Computed values

In the lab, Sn (I41/amd) shows a volume of 27.06 Å³/atom (298 K, diffraction). At the DFT-r2SCAN level, β-Sn in I41/amd shows a volume per atom of 27.6 Å³/atom.